Computed values

When hexagonal AlC2Nb4Zn (No. 187) is calculated with DFT (r2SCAN), the volume per atom is 14.6 Å³/atom.
We ran AM05 on hexagonal CuGaHf (No. 189) and found that its volume per atom is 15.5 Å³/atom.
When tetragonal AgCu2In2NiZr2 (No. 115) is calculated with optPBE-vdW, the volume per atom is 17.4 Å³/atom.
Experiment gives Cs2HgSe2 (Pbam) a volume of 39.83 Å³/atom (100 K, diffraction). We ran DFT (r2SCAN) on monoclinic Cs2HgSe2 (No. 12) and found that its volume per atom is 44.3 Å³/atom.
We ran DFT (PBEsol) on trigonal Co4Fe2MnPt2 (No. 156) (under biaxial strain of -2% in the (0001) plane) and found that its volume per atom is 11.8 Å³/atom.
When monoclinic C5Ca4FeNi2 (No. 12) (under biaxial strain of +3% in the (001) plane) is calculated with MACE-MPA-0 (machine-learned potential) (remark: not the ground state), the volume per atom is 16.1 Å³/atom.
We ran rev-vdW-DF2 on trigonal HfSe6VZr (No. 149) and found that its volume per atom is 23.2 Å³/atom.
When orthorhombic xenon (Xe) (No. 69) is calculated with DFT-LDA, the volume per atom is 54.4 Å³/atom.
When tetragonal Cr5Ta3 (No. 123) is calculated with DFT (r2SCAN), the volume per atom is 13.8 Å³/atom.
We ran hybrid DFT (HSE06) on trigonal As6BiK3Se12 (No. 147) and found that its volume per atom is 30.9 Å³/atom.
When tetragonal CrIr6Zr (No. 123) is calculated with DFT (PBEsol), the volume per atom is 14.4 Å³/atom.
We ran hybrid DFT (HSE06) on tetragonal IrMo4 (No. 87) and found that its volume per atom is 15.2 Å³/atom.